Calculated properties

Crystal; Space group; Case; experiment; Theory; Remark; Result
monoclinic tungsten(VI) oxide; P21/c, No. 14; at the r2SCAN geometry; band gap 2.8 eV (approximate); G0W0@PBE; -; calculated energy band gap 3.01 eV
macedonite (PTO); -; -; a = 3.899, c = 4.153 Å (tetragonal perovskite, 298 K); AM05; -; "a 3.820 angstrom; unit-cell parameter c 4.561 angstrom"
Ruddlesden-Popper Sr2TiO4; I4/mmm; -; a = 3.884, c = 12.6 Å (K2MgF4 type); r2SCAN+rVV10; -; "a 3.876 angstrom; unit-cell parameter c 12.552 angstrom"
rock-salt lithium hydride; -; -; C44 46.2 GPa (NaCl type, single crystal, 298 K, 7Li isotope, ultrasonic); r2SCAN0; -; "second-order elastic constant C33 86.3 GPa; second-order elastic constant C44 53.1 GPa; second-order elastic constant C66 53.1 GPa"
BaIn2O4; P21/c, No. 14; -; volume 14.68 Å³/atom (diffraction); optB86b-vdW; -; V/N 14.9 A^3/atom
orthorhombic CsPbBr3; Pnma; -; -; revPBE; -; "second-order elastic constant C33 20.1 GPa; second-order elastic constant C44 5.1 GPa; second-order elastic constant C66 5.7 GPa"
Tb4GaSbS9; Aea2, No. 41; -; volume 21.94 Å³/atom (293 K, diffraction); DFT (LDA); -; V/N 20.6 A^3/atom
Cs2W3O9(TeO3); P63, No. 173; -; -; r2SCAN0; -; calculated smallest valence-to-conduction band separation at the same k-point 5.12 eV
IrSi3 (iridium trisilicide); P63mc, No. 186; -; -; LAK; -; magnetic moment 0.00 Bohr magnetons per atom
wurtz-stannite copper zinc silicon sulfide; -; -; band gap 2.99 eV (wurtz-stannite, indirect, E perpendicular to c, extrapolated to 0 K); optB86b-vdW; -; calculated energy band gap 1.33 eV
Mg2Si; Fm-3m; on the r2SCAN structure; band gap 0.78 eV (0 K); LC-ωPBE; -; calculated energy band gap 4.17 eV
Ni2P; P-62m; -; volume 11.17 Å³/atom (diffraction); DFT (PBE); -; V/N 11.2 A^3/atom
Be4B (tetraberyllium boride); P4/nmm, No. 129; at the r2SCAN geometry; bulk modulus 123 GPa (298 K, adiabatic); RPA; -; bulk modulus B_0 139 GPa
B2 TiRu; Pm-3m; -; a = 3.06 Å (CsCl type); rVV10; -; a 3.099 angstrom
Li2Pt3B; P4332, No. 212; -; volume 12.84 Å³/atom (diffraction); RPBE; -; V/N 13.6 A^3/atom
orthorhombic germanium selenide; -; -; volume 22.57 Å³/atom (diffraction); DFT (LDA); -; V/N 21.4 A^3/atom
GdMnO3 (gadolinium manganite); Pnma, No. 62; -; Debye temperature 474 K (orthorhombic, 300 K); DFT (PBEsol); -; "v_L 5.81 km s⁻¹; speed of sound (shear) 2.90 km s⁻¹; Debye temperature 431 K"
orthorhombic tungsten ditelluride; -; -; formation enthalpy -38 kJ/mol (single crystal, 298.15 K, fluorine combustion calorimetry); DFT (LDA); -; ΔE_f -0.11 eV per atom
tetragonal zirconium trialuminide; -; -; volume 17.34 Å³/atom (diffraction); HSEsol; -; V/N 16.9 A^3/atom
rutile SnO2; P42/mnm; on the r2SCAN structure; band gap 3.5 eV (approximate); DD-r2SCANH with spin-orbit coupling; -; calculated smallest valence-to-conduction band separation at the same k-point 3.97 eV
orthorhombic copper germanate; -; -; -; BLYP; it relaxed far from the starting structure; spin moment of copper 0.54 μ_B
Nb4AlC3 MAX phase; -; -; shear modulus 127 GPa (413 MAX phase), Young's modulus 306 GPa (413 MAX phase), Poisson's ratio 0.2 (413 MAX phase); HSEsol; -; "isotropic shear modulus 169 GPa; aggregate Young's modulus 413 GPa; Poisson's ratio of a randomly oriented polycrystal 0.220; second-order elastic constant C11 487 GPa; second-order elastic constant C12 140 GPa; second-order elastic constant C13 148 GPa"
Nb5Ge3; I4/mcm; -; -; SCAN; -; V/N 16.5 A^3/atom
zircon-type ytterbium orthovanadate; -; -; volume 12.87 Å³/atom (diffraction); r2SCAN+D4; -; V/N 12.8 A^3/atom